- PdNi₃Ge₄ [Pm]: SevenNet-0 (machine-learned potential) (remark: without LO-TO splitting) highest Γ-point phonon frequency 253 cm⁻¹
- LiCr2InF8 [I422]: GGA-PBEsol net magnetization 0.67 μB per atom
- ordered Hg₀.₅Zn₀.₅Se₀.₅Te₀.₅ [R3m]: LDA (remark: doubtful) G_VRH 16.71 GPa, Young's modulus E in the Hill approximation 45.37 GPa, elastic constant C11 73.78 GPa, elastic constant C12 40.99 GPa, elastic constant C13 38.72 GPa, elastic constant C33 96.54 GPa
- Ga₃InN₃Sb [Pmm2], uniaxial ε_[100] = +1.6%, ε⊥ = 0: GGA-PBE nearest-neighbor distance averaged over all atoms 2.145 angstrom, d_min(Sb–first shell) 2.743 angstrom, longest Sb–neighbour distance in the first coordination sphere 3.315 angstrom
- beta-quartz SiO₂, -0.5% axial strain in the [0001] direction: vdW-DF2 V/N 14.3 Å^3/atom; vs experiment: unstrained SiO2 (P6222): volume 13.23 Å³/atom (diffraction)
- ordered Zn₀.₂₅Cd₀.₇₅O [P-43m], +1.5% axial strain in the [001] direction: MACE-MPA-0 (machine-learned potential) strain energy 0.329 meV/atom, σ_uniaxial (tensile > 0) 0.463 GPa
- Cd2HgS2Se [Cm]: r²SCAN calculated band gap Eg 0.71 eV
- ordered Hg₀.₅Cd₀.₅Te [R3m]: PBE+D3(BJ) (remark: doubtful) electronic density of states near the Fermi level (within about 0.2 eV) 0.054 states/eV per atom
- simple cubic Sb: vdW-DF-cx (remark: doubtful) electronic density of states near the Fermi level (within about 0.2 eV) 0.495 states/eV per atom
- LaYSi₂O₇ [C2]: GGA-PBE (remark: doubtful: it includes the strain energy of another functional's geometry) formation energy per atom -3.19 eV atom⁻¹
- bct Si [I4/mmm]: PW91 calculated band gap Eg 0.27 eV; vs experiment: Si (diamond, Fd-3m): band gap 1.14 eV (298 K)
- Ti₄C₃N [Pm-3m], +0.8% (001) biaxial strain: GGA-PBEsol calculated band gap Eg 0.00 eV